{"formula": "TiTaAl6", "sg": "Cmmm", "case": "-3% biaxial strain in the (010) plane", "xc": "LAK", "calculated band gap [eV]": 0.00}
{"formula": "Cd3B2Ge3C2", "sg": "P-6m2", "xc": "optB86b-vdW", "calculated band gap [eV]": 0.00}
{"formula": "Ga5AlN6", "sg": "Cm", "case": "+2.4% biaxial strain in the (001) plane", "xc": "PBE", "calculated band gap [eV]": 1.75}
{"formula": "Se4TaW", "case": "isolated sheet, +1% uniaxial strain in its plane, at right angles to a shortest lattice vector", "xc": "PBEsol", "calculated band gap [eV]": 0.00}
{"formula": "CeZr", "sg": "R-3m", "case": "+1% biaxial strain in the (0001) plane", "xc": "revTPSS", "calculated band gap [eV]": 0.00}
{"formula": "HfZr2TiSe8", "sg": "I-42m", "xc": "HSE06", "remark": "doubtful: the step to a band edge, which was taken from another method's bands, may not hold here", "calculated band gap [eV]": 0.97}
{"formula": "MgPb2S6Zn3", "sg": "P4/mmm", "xc": "PBE", "calculated band gap [eV]": 0.00}
{"formula": "Tl4AsF", "sg": "R-3m", "case": "+3% uniaxial strain along [11-20], other dimensions held", "xc": "PBE", "calculated band gap [eV]": 0.00}
{"formula": "AlSb2Tl", "sg": "P-4m2", "xc": "HSE06", "calculated band gap [eV]": 0.16}
{"formula": "HfNb2O8Zr", "sg": "P2", "xc": "TPSS", "calculated band gap [eV]": 0.00}
{"formula": "V3Co2NiSi3", "sg": "P3m1", "xc": "PBEsol", "calculated band gap [eV]": 0.00}
{"formula": "HfN4Nb3", "sg": "Pmm2", "xc": "PBE", "calculated band gap [eV]": 0.00}
{"formula": "CaF8Ga2H2Sr", "sg": "I4/mmm", "xc": "PBE0@PBE", "calculated band gap [eV]": 7.18}
{"formula": "cubic F6K2Si", "case": "+3% biaxial strain in the (001) plane", "expt.": "unstrained F6K2Si (Fm-3m): optical gap = 9.6 eV (powder, 7.3 K, exciton peak in synchrotron VUV luminescence excitation spectrum)", "xc": "B3LYP", "calculated band gap [eV]": 9.35}
{"formula": "CdCsF4Li", "sg": "P4/mmm", "case": "on the lattice of CsLiCoF4", "xc": "HSE06", "calculated band gap [eV]": 5.07}
{"formula": "MoS2Se2W", "sg": "P-6m2", "expt.": "MoS2Se2W (alloy, P63/mmc): optical gap = 1.74 eV (nanostructure, UV-Vis absorbance)", "xc": "HSE06@PBE", "calculated band gap [eV]": 1.40}
{"formula": "CaO6SrTi2", "sg": "Amm2", "xc": "PBE", "calculated band gap [eV]": 2.14}
{"formula": "Rh2S3", "sg": "R-3c", "case": "at 1.5 GPa", "expt.": "Rh2S3 (orthorhombic, Pbcn) at ambient pressure: band gap = 0.8 eV (thermal gap)", "xc": "HSE06@PBE", "calculated band gap [eV]": 1.10}
{"formula": "zinc blende BeSe", "case": "-1.2% uniaxial strain along [111]", "expt.": "unstrained BeSe (F-43m): band gap = 4.2 eV", "xc": "rSCAN", "calculated band gap [eV]": 3.00}
{"formula": "O9Pb2SnTi3", "sg": "P4/mmm", "case": "at 8 GPa", "xc": "PBE0", "calculated band gap [eV]": 2.99}
{"formula": "GeSc2Te4", "case": "isolated sheet, +2.4% uniaxial strain along a shortest lattice vector", "xc": "HSE06", "calculated band gap [eV]": 1.35}
{"formula": "F6LiNa5", "sg": "C2/m", "xc": "HSE06@PBE", "calculated band gap [eV]": 8.49}
{"formula": "C", "case": "isolated sheet, +4.8% uniaxial strain in its plane, at right angles to a shortest lattice vector", "xc": "SCAN", "remark": "doubtful: so small a gap may close between the k-points", "calculated band gap [eV]": 0.02}
{"formula": "Pt2S7SeSn2", "sg": "P3m1", "case": "-0.75% biaxial strain in the (0001) plane", "xc": "LDA", "calculated band gap [eV]": 0.44}
{"formula": "CaF6MgRb2", "sg": "Fm-3m", "case": "+1% uniaxial strain along [001], other dimensions held", "xc": "HSE06@PBE", "calculated band gap [eV]": 8.85}
{"formula": "CoI2", "sg": "P-3m1", "xc": "HSE06", "remark": "doubtful: the run may have ended in a false, metastable or unconverged electronic or spin state", "calculated band gap [eV]": 0.00}
{"formula": "realgar (AsS)", "sg": "P21/c", "expt.": "band gap = 2.4 eV (single crystal, photoconductivity threshold)", "xc": "PBE0@PBE", "calculated band gap [eV]": 2.89}
{"formula": "Al2GaInO6", "sg": "Cm", "case": "+1.5% shear strain between [001] and [010]", "xc": "PBEsol+D3(BJ)", "calculated band gap [eV]": 2.10}
{"formula": "Cl6CsGeNa", "sg": "F-43m", "case": "+0.8% biaxial strain in the (110) plane", "xc": "vdW-DF-cx", "calculated band gap [eV]": 1.46}
{"formula": "O8SiWY2", "sg": "I-4", "case": "+1% uniaxial strain along [001]", "xc": "HSE06@PBE", "calculated band gap [eV]": 4.72}
{"formula": "ordered Cs0.5Rb0.5Cl", "sg": "P4/mmm", "case": "+2% biaxial strain in the (001) plane", "xc": "PBE+D3(BJ)", "calculated band gap [eV]": 4.68}
{"formula": "ordered Ge0.5Si0.5O2", "sg": "Ima2", "case": "on the lattice of SnSiO4", "xc": "PBE", "calculated band gap [eV]": 2.58}